{"compound": "TlAsSe2", "space_group": "No. 160", "method": "hybrid DFT (HSE06)", "average volume per atom [Å³/atom]": 26.0, "expt.": "TlAsSe2 (P21/c): volume = 27.29 Å³/atom (293 K, diffraction)"}
{"compound": "rock-salt TiC", "space_group": "Fm-3m", "system": "+0.75% uniaxial strain along [001]", "method": "AM05", "average volume per atom [Å³/atom]": 9.9, "expt.": "unstrained TiC (Fm-3m): volume = 10.13 Å³/atom (diffraction)"}